{"compound": "BeGeAs2", "space_group": "I-42d", "method": "r²SCAN", "V/N [Å^3/atom]": 19.8}
{"compound": "alpha-AgGaO2", "space_group": "R-3m", "system": "+2% uniaxial strain along [11-20]", "measured": "unstrained AgGaO2 (3-layer polytype, R-3m): a = 2.989, c = 18.523 Å (powder XRD)", "method": "HSE06", "lattice parameter a [Å]": 2.998, "lattice parameter c [Å]": 18.52, "crystallographic density D_x [g/cc]": 7.151, "mean nearest-neighbour (NN) spacing [Å]": 2.010, "shortest Ag nearest-neighbour distance [Å]": 2.095, "maximum distance from Ag to its first-shell neighbors [Å]": 2.095}